Calculated properties

PBEsol run on LuScTaNbO8 (#3), ε_biax = +1.5% in the (010) plane finished: lattice parameter a = 4.985 Å, unit-cell edge length b = 5.592 Å, c lattice constant = 5.224 Å, mass density = 7.097 g cm⁻³, mean distance to the closest neighbouring atom = 1.968 Å, d_min(Lu–first shell) = 2.159 Å
PBEsol run on ordered Ge0.5Si2.5N4 (#6), ε_biax = +1.2% in the (010) plane finished: lattice parameter a = 7.788 Å, unit-cell edge length b = 2.933 Å, c lattice constant = 7.824 Å, mass density = 3.479 g cm⁻³, mean distance to the closest neighbouring atom = 1.758 Å, d_min(N–first shell) = 1.737 Å
PBE run on TiMo2NiGe8 (#6), ε_biax = -3% in the (010) plane finished: lattice parameter a = 6.392 Å, unit-cell edge length b = 3.583 Å, c lattice constant = 8.241 Å, mass density = 7.765 g cm⁻³, mean distance to the closest neighbouring atom = 2.543 Å, d_min(Ti–first shell) = 2.546 Å
PBE run on chalcopyrite AgAlTe2, ε_biax = +0.8% in the (001) plane finished: lattice parameter a = 6.460 Å, c lattice constant = 12.12 Å, mass density = 5.124 g cm⁻³, mean distance to the closest neighbouring atom = 2.703 Å, d_min(Te–first shell) = 2.664 Å, largest Te–ligand distance in the first coordination shell = 2.821 Å [measured: unstrained AgAlTe2 (chalcopyrite, I-42d): a = 6.3, c = 11.84 Å (298 K)]
r2SCAN run on SnSi2CGe2 (Cm), -1.2% biaxial strain in the (001) plane finished: lattice parameter a = 12.40 Å, unit-cell edge length b = 3.638 Å, c lattice constant = 5.416 Å, mass density = 4.952 g cm⁻³, mean distance to the closest neighbouring atom = 2.128 Å, d_min(Si–first shell) = 1.884 Å
PBE+U run on GdCo2Ga9 (#191) finished: lattice parameter a = 7.952 Å, c lattice constant = 3.759 Å
PBEsol run on LaScSi2O7 (C2) finished: lattice parameter a = 6.916 Å, unit-cell edge length b = 8.778 Å, c lattice constant = 4.674 Å, mass density = 4.187 g cm⁻³, mean distance to the closest neighbouring atom = 1.738 Å, β (conventional cell) = 100.3 degrees
PBE+U run on CuV4O11 (#8) finished: lattice parameter a = 15.26 Å, unit-cell edge length b = 3.616 Å, c lattice constant = 7.374 Å, β (conventional cell) = 104.3 degrees
PBE run on HfPbSi2O8 (#47), at p = 7.5 GPa finished: lattice parameter a = 2.997 Å, unit-cell edge length b = 6.463 Å, c lattice constant = 6.585 Å, mass density = 7.418 g cm⁻³, mean distance to the closest neighbouring atom = 1.889 Å, mean distance between the hafnium site and the 6 closest atoms = 2.011 Å
PBE run on CuGaAsCl (#9), uniaxial strain ε = -1.5% along [010] finished: lattice parameter a = 8.545 Å, unit-cell edge length b = 7.781 Å, c lattice constant = 7.092 Å, mass density = 4.179 g cm⁻³, mean distance to the closest neighbouring atom = 2.338 Å, d_min(Cl–first shell) = 2.301 Å
PBEsol run on YSc3InN5 (#8), ε_biax = +2% in the (010) plane finished: lattice parameter a = 10.90 Å, unit-cell edge length b = 3.224 Å, c lattice constant = 8.122 Å, mass density = 5.435 g cm⁻³, mean distance to the closest neighbouring atom = 2.248 Å, d_min(N–first shell) = 2.206 Å
rev-vdW-DF2 run on ordered Sn0.5Ge0.5Se (#36) finished: lattice parameter a = 5.855 Å, unit-cell edge length b = 5.897 Å, c lattice constant = 11.90 Å, mass density = 5.647 g cm⁻³, mean distance to the closest neighbouring atom = 2.687 Å, d_min(Se–first shell) = 2.617 Å
PBE run on tetragonal BaTiO3 (P4mm), +3% biaxial strain in the (110) plane finished: lattice parameter a = 4.031 Å, c lattice constant = 4.354 Å, mass density = 5.479 g cm⁻³, mean distance to the closest neighbouring atom = 2.092 Å, d_min(Ba–first shell) = 2.806 Å, largest Ba–ligand distance in the first coordination shell = 3.102 Å [measured: unstrained BaTiO3 (tetragonal perovskite, P4mm): a = 3.994, c = 4.038 Å (298 K); unstrained BaTiO3 (tetragonal, P4mm): density 5.9988 g/cm³ (single crystal, 298 K)]
PBE run on Mo5Si3 (P63/mcm) finished: lattice parameter a = 7.291 Å, c lattice constant = 5.065 Å, mass density = 8.035 g cm⁻³, mean distance to the closest neighbouring atom = 2.515 Å [measured: a = 7.28, c = 5.002 Å (D8_8), density 8.17 g/cm³ (hexagonal, stabilized by carbon)]
PBEsol run on WSiC2 (#156) finished: lattice parameter a = 3.089 Å, c lattice constant = 22.17 Å, mass density = 8.554 g cm⁻³, mean distance to the closest neighbouring atom = 1.931 Å, d_min(W–first shell) = 1.970 Å, largest W–ligand distance in the first coordination shell = 2.107 Å
PBEsol run on TaW (#65) finished: lattice parameter a = 3.206 Å, unit-cell edge length b = 4.565 Å, c lattice constant = 4.516 Å, mass density = 18.33 g cm⁻³, mean distance to the closest neighbouring atom = 2.769 Å, d_min(W–first shell) = 2.769 Å
PBEsol run on Cu2CoSnSe4 (Fmm2), +1.5% uniaxial strain along [001] finished: lattice parameter a = 7.874 Å, unit-cell edge length b = 7.923 Å, c lattice constant = 11.22 Å, mass density = 5.888 g cm⁻³, mean distance to the closest neighbouring atom = 2.373 Å, d_min(Sn–first shell) = 2.633 Å [measured: unstrained Cu2CoSnSe4 (tetragonal, I-42m): density 5.66 g/cm³ (X-ray density)]
PBE+D3(BJ) run on NbW2MoS8 (#156) finished: lattice parameter a = 3.187 Å, c lattice constant = 24.05 Å, mass density = 6.381 g cm⁻³, mean distance to the closest neighbouring atom = 2.419 Å
PBE+U run on GdB3O6 (C2/c) finished: lattice parameter a = 9.845 Å, unit-cell edge length b = 8.180 Å, c lattice constant = 6.307 Å, β (conventional cell) = 126.9 degrees [measured: b = 8.023 Å (single crystal, single-crystal X-ray diffraction, on the paper's own axes)]
PBEsol run on TiAl3-type VPd3, ε_biax = -2.4% in the (001) plane finished: lattice parameter a = 3.722 Å, c lattice constant = 7.932 Å, mass density = 11.19 g cm⁻³, mean distance to the closest neighbouring atom = 2.632 Å, d_min(V–first shell) = 2.632 Å, largest V–ligand distance in the first coordination shell = 2.720 Å [measured: unstrained VPd3 (D022, I4/mmm): a = 3.847, c = 7.753 Å]
PBE run on Ba2SrTi3O9 (Pmm2), -2.4% uniaxial strain along [001] finished: lattice parameter a = 3.996 Å, unit-cell edge length b = 11.98 Å, c lattice constant = 4.048 Å, mass density = 5.566 g cm⁻³, mean distance to the closest neighbouring atom = 2.092 Å, d_min(Sr–first shell) = 2.694 Å
PBE run on ordered ZnS0.75Te0.25 (#8), at p = 4 GPa finished: lattice parameter a = 14.48 Å, unit-cell edge length b = 3.908 Å, c lattice constant = 6.734 Å, mass density = 4.773 g cm⁻³, mean distance to the closest neighbouring atom = 2.358 Å
r2SCAN run on RuNiGeSi (#31), uniaxial strain ε = -1% along [100] finished: lattice parameter a = 3.065 Å, unit-cell edge length b = 5.524 Å, c lattice constant = 6.306 Å, mass density = 8.103 g cm⁻³, mean distance to the closest neighbouring atom = 2.362 Å, d_min(Ge–first shell) = 2.393 Å
PBE+D3(BJ) run on InTe (#12) finished: lattice parameter a = 12.38 Å, unit-cell edge length b = 4.456 Å, c lattice constant = 4.714 Å, mass density = 6.593 g cm⁻³, mean distance to the closest neighbouring atom = 2.880 Å, β (conventional cell) = 110.1 degrees [measured: InTe (I4/mcm): density 6.29 g/cm³ (298 K)]
rev-vdW-DF2 run on FeSe (#129), ε_biax = -1% in the (001) plane (remark: doubtful) finished: lattice parameter a = 3.606 Å, c lattice constant = 5.525 Å, mass density = 6.232 g cm⁻³, mean distance to the closest neighbouring atom = 2.298 Å, d_min(Se–first shell) = 2.298 Å, largest Se–ligand distance in the first coordination shell = 2.298 Å [measured: unstrained FeSe (P4/nmm): density 6.7 g/cm³ (300 K); unstrained FeSe (tetragonal PbO/PbFCl type, P4/nmm): a = 3.771, c = 5.523 Å (powder XRD)]
PBEsol run on ordered Ga0.75Al0.25P (#156), uniaxial strain ε = -1% along [0001] finished: lattice parameter a = 3.846 Å, c lattice constant = 12.52 Å, mass density = 3.728 g cm⁻³, mean distance to the closest neighbouring atom = 2.351 Å, d_min(P–first shell) = 2.349 Å, largest P–ligand distance in the first coordination shell = 2.362 Å
PBEsol run on GaAlO3 (#160), ε_biax = +0.8% in the (11-20) plane finished: lattice parameter a = 3.090 Å, c lattice constant = 17.68 Å, mass density = 4.967 g cm⁻³, mean distance to the closest neighbouring atom = 1.894 Å, d_min(O–first shell) = 1.777 Å, largest O–ligand distance in the first coordination shell = 2.061 Å
PBEsol run on CrF3 (#167), antiferromagnetic order between adjacent (0001) planes finished: lattice parameter a = 4.943 Å, c lattice constant = 13.20 Å, mass density = 3.888 g cm⁻³, mean distance to the closest neighbouring atom = 1.904 Å [measured: CrF3 (R-3c): a = 4.986, c = 13.214 Å (time-of-flight neutron powder diffraction); CrF3 (rhombohedral, R-3c): density 3.8 g/cm³]
PBE+D3(BJ) run on Nb2WMoSe8 (#44), ε_biax = +1% in the (010) plane finished: lattice parameter a = 3.382 Å, unit-cell edge length b = 25.16 Å, c lattice constant = 5.860 Å, mass density = 7.309 g cm⁻³, mean distance to the closest neighbouring atom = 2.568 Å, d_min(W–first shell) = 2.547 Å
PBE run on Mg2LaMn9 (P63/mmc) finished: lattice parameter a = 5.147 Å, c lattice constant = 15.84 Å
PBE run on Pt2Pd4GeSi2 (#38), uniaxial strain ε = -0.8% along [001] finished: lattice parameter a = 3.633 Å, unit-cell edge length b = 11.06 Å, c lattice constant = 6.717 Å, mass density = 11.62 g cm⁻³, mean distance to the closest neighbouring atom = 2.473 Å, d_min(Pt–first shell) = 2.378 Å
PBEsol run on Ga2AlAs3 (Imm2), +0.8% uniaxial strain along [010] finished: lattice parameter a = 4.024 Å, unit-cell edge length b = 12.17 Å, c lattice constant = 5.662 Å, mass density = 4.686 g cm⁻³, mean distance to the closest neighbouring atom = 2.463 Å, d_min(As–first shell) = 2.458 Å